DFT results

At the EAM (force field) level, D023 ZrAl3 [I4/mmm] ((001) in-plane biaxial strain of +3%) shows a volume of 19 Å³ per atom. Experiment gives unstrained ZrAl3 (I4/mmm) a volume of 17.34 Å³/atom (diffraction).
According to SevenNet-0 (machine-learned potential), the calcium aluminum tantalum oxide Ca2AlTaO6 [P4/mmm] has a volume of 12 Å³ per atom.